Within hybrid DFT (HSE06), Na3MnCr3Se8 (R-3m) is found to have a calculated E_gap of 0.06 eV.
Ca2MnCrN4 (Pmmn) was studied in hybrid DFT (HSE06), where its calculated E_gap equals 1.03 eV.
C16H14N2NiO5 (P-1) was studied in hybrid DFT (HSE06), where its calculated E_gap equals 3.45 eV.
K3ReCl7 (Cm) was studied in hybrid DFT (HSE06), where its calculated E_gap equals 3.12 eV.
Sr6Cr2RuO12 (P-1) was studied in hybrid DFT (HSE06), where its calculated E_gap equals 0.67 eV.
Within r2SCAN+U, Li2Mn3AlO8 (C2/m) is found to have a calculated E_gap of 0.97 eV.
Ti2SbP (R3m) was studied in DFT (r2SCAN), where its calculated E_gap equals 0.00 eV.
Within DFT (r2SCAN), Ca3NiP2 (Pnma) is found to have a calculated E_gap of 0.00 eV.
Within hybrid DFT (HSE06), ScNb6Cl18 (R-3) is found to have a calculated E_gap of 0.63 eV.
Within hybrid DFT (HSE06), Rb2Hg2Te2Se (C2/m) is found to have a calculated E_gap of 1.08 eV.
Within hybrid DFT (HSE06), BaNpMoO6 (P312) is found to have a calculated E_gap of 2.37 eV.
Within r2SCAN+rVV10, CaI2·2H2O (C2/m) is found to have a calculated E_gap of 4.60 eV.
Cs3ZnF5 (I4/mcm) was studied in hybrid DFT (HSE06), where its calculated E_gap equals 6.49 eV.
AgAlTeS (Cc) was studied in GW (G₀W₀@r2SCAN), where its calculated E_gap equals 2.70 eV.
Within hybrid DFT (HSE06), Fr2Rb3IO6 (C2/m) is found to have a calculated E_gap of 3.08 eV.
Li2Tl2Se3S (C2) was studied in r2SCAN+rVV10, where its calculated E_gap equals 1.21 eV.
Ti6NiTe2 (P-62m) was studied in DFT (r2SCAN), where its calculated E_gap equals 0.00 eV.
La4Sn5Si2 (P2/m) was studied in DFT (r2SCAN), where its calculated E_gap equals 0.00 eV.
Within hybrid DFT (HSE06), BaS3 (Aea2) is found to have a calculated E_gap of 2.11 eV. When BaS3 (P-421m) is measured, the optical gap is 2.6 eV (give or take 0.1, at room temperature, from a Tauc plot of transmittance, on a polycrystalline film).
MgMnGaO4 (P4122) was studied in hybrid DFT (HSE06), where its calculated E_gap equals 3.24 eV.
TlAg3F7 (Cm) was studied in hybrid DFT (HSE06), where its calculated E_gap equals 0.45 eV.
LaPdAg2In4 (R-3m) was studied in DFT (r2SCAN), where its calculated E_gap equals 0.00 eV.
Within hybrid DFT (HSE06), BaHfS3 (Pm-3m) is found to have a calculated E_gap of 1.44 eV.
KLiCN2 (P2/c) was studied in DFT (r2SCAN), where its calculated E_gap equals 4.17 eV.